compound  space group  case  theory  remark  result  experiment
WReSe4  P-6m2  -  PBE+D3(BJ)  -  density of electronic states g(E) within roughly 0.2 eV on either side of the Fermi level 0.557 states/eV per atom  -
LaBiAl2O6  Fm-3m, cubic  -  PBEsol  -  volume 10.7 Å^3/atom  -
BaSrTa2O6  P4/mmm, tetragonal  -  SevenNet-l3i5 (machine-learned potential)  -  polycrystalline shear modulus in the Voigt-Reuss-Hill approximation 68.97 GPa; polycrystalline Young's modulus (Hill) 183.7 GPa; C11 344.0 GPa; C12 102.5 GPa; C13 99.85 GPa; C33 345.5 GPa  -
NaSb  P4/mmm, tetragonal  with the lattice vectors of NaBi  PBE+D3  -  softest optical mode frequency at q = 0 (negative if unstable) 89.62 cm-1  -
ZnS  P63/mmc  -  LDA  doubtful: it includes the strain energy of another functional's geometry  ΔHf -0.59 eV/atom  ZnS (zinc blende, F-43m): formation enthalpy = -203 kJ/mol (298 K)
TiOF2  P4/mmm, tetragonal  -  GW (G0W0@LDA)  -  calculated Eg 4.17 eV  TiOF2 (cubic, Pm-3m): band gap = 2.97 eV (powder, UV-Vis diffuse reflectance)
alpha-SeBr  -  +0.8% biaxial strain parallel to (010)  HSE06@PBE  -  calculated minimum direct energy gap 2.185 eV  -
Li2TaNbO6  P4/m  -  PBEsol  without LO-TO splitting  highest Γ-point phonon frequency 877 cm-1  -
RbBSe3  P21/c, monoclinic  +0.8% biaxial strain parallel to (100)  PBEsol  -  directionally averaged hole effective mass (harmonic mean) 1.081 m_e; E(ε) − E(0) 0.225 meV atom⁻¹; average in-plane normal stress (+ tensile, − compressive) 0.343 GPa  -
InGaSTe  Pm, monoclinic  +2.4% biaxial strain parallel to (001)  PBE  -  E(ε) − E(0) 3.697 meV atom⁻¹; average in-plane normal stress (+ tensile, − compressive) 0.882 GPa  -
CdMnZnS3  Imm2, orthorhombic  +1.5% biaxial strain parallel to (001)  PBEsol  doubtful  directionally averaged hole effective mass (harmonic mean) 2.328 m_e  -
LuNbO4  Cmmm  -  SevenNet-0 (machine-learned potential)  -  incompressibility 172 GPa  -
SrLaGaO4  I4mm, tetragonal  -1.5% biaxial strain parallel to (100), zero out-of-plane strain  PBEsol  without LO-TO splitting  highest Γ-point phonon frequency 704 cm-1  unstrained SrLaGaO4 (alloy, I4/mmm): highest zone-centre phonon = 663.2 cm⁻¹ (300 K, infrared reflectance fit)
CdHgPCl  P3m1, trigonal  -  PBE  -  ΔHf -0.26 eV/atom  -
CrNi4  I4/m, tetragonal  -  PBEsol  -  volume 10.4 Å^3/atom  -
ordered Cs0.25K0.75  Fm-3m, cubic  -  PW91  -  volume 81.4 Å^3/atom  -
Ni2Si  Fm-3m, cubic  -  LDA  -  density of electronic states g(E) within roughly 0.2 eV on either side of the Fermi level 0.674 states/eV per atom; mean Fermi velocity ⟨vF⟩ 4.545 10⁵ m/s  -
ordered Mg0.5Cd0.5C6  P6/mmm, hexagonal  pressure: 5 GPa  PBEsol  -  lattice parameter a 4.287 Å; unit-cell parameter c 9.278 Å; crystal density 3.158 g/cm³; mean nearest-neighbour (NN) spacing 1.611 Å; distance from magnesium to the closest atom in its first coordination shell 2.328 Å; longest Mg bond length in the first coordination shell 2.328 Å  -
zinc-blende CdTe  F-43m, cubic  +1.5% biaxial strain parallel to (001)  PBEsol  doubtful: the run may have ended in a false, metastable or unconverged electronic or spin state  calculated Eg 0.51 eV  unstrained CdTe (F-43m): band gap = 1.44 eV
ordered Mg0.5Zn0.5O  Pmn21, orthorhombic  pressure: 5 GPa  WC  -  calculated Eg 1.89 eV  Mg0.5Zn0.5O (alloy, P63mc): band gap = 4.5 eV (film)
In2GaAlN4  I-4, tetragonal  -  PBE+D3  -  volume 13.3 Å^3/atom  -
hexagonal close-packed Rh  -  +2.4% strain along the [11-20] axis, no transverse cell relaxation  SCAN  -  density of electronic states g(E) within roughly 0.2 eV on either side of the Fermi level 1.723 states/eV per atom  -
Co2PdNi3  P3m1, trigonal  -4.5% biaxial strain parallel to (0001), zero out-of-plane strain  PBEsol  -  mean nearest-neighbour (NN) spacing 2.394 Å; distance from palladium to the closest atom in its first coordination shell 2.411 Å; longest Pd bond length in the first coordination shell 2.599 Å  -
B2NSb  R3m, rhombohedral  -  PBEsol  -  volume 11.8 Å^3/atom  -
MoReP2Cl2  Cm, monoclinic  -  PBE  -  calculated Eg 0.00 eV  -
Sc2AlN3  I4/mmm, tetragonal  +1.2% biaxial strain parallel to (110)  PBE  -  E(ε) − E(0) 3.723 meV atom⁻¹; average in-plane normal stress (+ tensile, − compressive) 4.740 GPa  -
WSe3  P4/ncc, tetragonal  -  PET-MAD-S 1.6+D3(BJ) (machine-learned potential)  doubtful: it relaxed to a cell whose proportions differ from the given one's by over 8%  volume 27.2 Å^3/atom  -
Sc2YN3  I4/mmm  +0.8% biaxial strain in the (001) plane  LDA  -  density of electronic states g(E) within roughly 0.2 eV on either side of the Fermi level 0.026 states/eV per atom  -
L12 AuCu3  Pm-3m, cubic  +1.6% biaxial strain parallel to (001)  PET-OMat-S (machine-learned potential)  -  E(ε) − E(0) 2.208 meV atom⁻¹; average in-plane normal stress (+ tensile, − compressive) 1.560 GPa  -
AuCl  -  isolated sheet, with the lattice vectors of AuBr  revPBE+D3(BJ)  -  directionally averaged hole effective mass (harmonic mean) 0.428 m_e  -
WMoN2  P63/mmc  +0.75% uniaxial strain along [0001]  PBEsol  -  density of electronic states g(E) within roughly 0.2 eV on either side of the Fermi level 0.365 states/eV per atom; E(ε) − E(0) 1.131 meV atom⁻¹; uniaxial stress (tension positive) 5.131 GPa  -
NbTi2SnO8  Imm2  -  PBE  -  volume 11.6 Å^3/atom  -